Calculated properties

crystal & symmetry & measured & theory & remark & result \\
\hline
D024 TiPd3 & - & TiPd3 (Pm-3m): volume = 13.94 Å³/atom (diffraction) & PBEsol & - & volume 14 Å³/atom \\
MoAlCu4 & #5 & - & HSE06 & doubtful & formation energy 0.2 eV/atom \\